| Crystal | Symmetry | System | Theory | Remark | V/N [Å³ per atom] | experimental value |
|---|---|---|---|---|---|---|
| wurtzite BeO | P63mc | +2% uniaxial strain along [1-100] | CHGNet 0.3.0 (machine-learned potential) | - | 7.1 | unstrained BeO (P63mc): volume = 6.90 Å³/atom (diffraction) |
| Ni5Au | No. 123 | - | r2SCAN+rVV10 | - | 11.7 | - |
| BaZnGa | No. 12 | - | PET-OMat-S (machine-learned potential) | - | 26.9 | - |
| Rh7Pt | Fm-3m | - | r2SCAN | - | 13.9 | - |
| Pd5Sn | No. 155 | - | HSE06 | - | 15.6 | - |
| Cs2SnCl2I2 | I4/mmm | -0.8% biaxial strain in the (100) plane | HSE06 | - | 43.3 | - |
| B4P3Sb | No. 38 | [001] axis strained uniaxially by +0.75% | r2SCAN | - | 13.2 | - |
| Fe2Co | No. 164 | +1.5% (0001) biaxial strain | PET-OMat-S (machine-learned potential) | - | 11.7 | - |
| GeSnS2 | C2/m | - | HSE06 | - | 22.5 | - |
| copper(II) metasilicate | No. 51 | +1% (001) biaxial strain | SevenNet-0+D3(BJ) (machine-learned potential) | not the ground state | 11.5 | unstrained CuSiO3 (R-3): volume = 15.50 Å³/atom (diffraction) |
| La3Hg2 | No. 139 | - | AM05 | - | 29.2 | - |
| N2S3O | Cc | at 8 GPa | PBEsol+D3 | - | 13.2 | - |